{"formula": "rock-salt lead selenide", "xc": "DFT-r2SCAN", "volume per atom [Å^3/atom]": 29.5, "lab value": "volume 28.71 Å³/atom (diffraction)"}
{"formula": "trigonal ReS₅Se₃Ti₃", "sg": "P3m1", "xc": "PBE+D3(BJ)", "formation energy per atom [eV/atom]": -0.95}